DFT results

Within rSCAN, rhombohedral Pb2ZrNbO6 [#160] is found to have an energy of formation of -2.44 eV/atom.
Within r2SCAN, tetragonal RhNiCu6 [#123] is found to have an energy of formation of 0.04 eV/atom.
tetragonal NbCu3 [#139] was studied in MS-B86bl (remark: doubtful: it includes the strain energy of another functional's geometry), where its energy of formation equals 0.07 eV/atom.
Within PBEsol, monoclinic K2SnHfTe3Se [#6] is found to have an energy of formation of -0.87 eV/atom.
tetragonal MoPtZn [#99] was studied in AM05, where its energy of formation equals -0.22 eV/atom.
Within optB88-vdW, TaPd3 [P63/mmc] is found to have an energy of formation of -0.44 eV/atom. Experimentally, TaPd3 (I4/mmm) has a formation enthalpy of -144.4 kJ/mol (direct synthesis calorimetry at 1473 K).
tetragonal SrRhSi6 [#123] was studied in MS-PBEl, where its energy of formation equals -0.21 eV/atom.
Within PBEsol, RuCo2Ni2 [R-3m] is found to have an energy of formation of 0.11 eV/atom.
Within HSE06, monoclinic In6SbPTe4 [#12] is found to have an energy of formation of -0.26 eV/atom.
tetragonal Ag2Cu2TiS4 [#121] was studied in r2SCAN+SOC, where its energy of formation equals -0.70 eV/atom.
Within SevenNet-0 (machine-learned potential), rhombohedral Cd3ZnSeTe3 [#160] is found to have an energy of formation of -0.51 eV/atom.
rhombohedral KYIn2I6 [#146] was studied in r2SCAN, where its energy of formation equals -1.34 eV/atom.
Within PBEsol, monoclinic BeZnSi2Sb2P2 [#5] is found to have an energy of formation of -0.06 eV/atom.
Within PBEsol, monoclinic Sr2AgAuBi2 [#8] is found to have an energy of formation of -0.68 eV/atom.
trigonal Ga3AlN2As2 [#156] was studied in HSE06, where its energy of formation equals -0.24 eV/atom.
rhombohedral InGa6N7 [#160] was studied in r2SCAN (remark: doubtful: two programs disagree under PBEsol), where its energy of formation equals -0.53 eV/atom.